Q: What does r2SCAN+rVV10 give for MgSbF5 [P21/c]?
A: The volume is 13.4 Å³ per atom.

Task: estimate the r2SCAN meta-GGA result for RbAlF4 [Pmmn].
Answer: volume 13.6 Å³ per atom
Measurements on it find a volume of 13.51 Å³/atom (diffraction).